How well do first-principles methods describe PrP3O9 (C2221)?

### Volume
| source | value | notes |
|---|---|---|
| r²SCAN | 13.72 Å³/atom | calculated |
| r2SCAN0 | 13.57 Å³/atom | calculated |
| experiment | 13.49 Å³/atom | diffraction |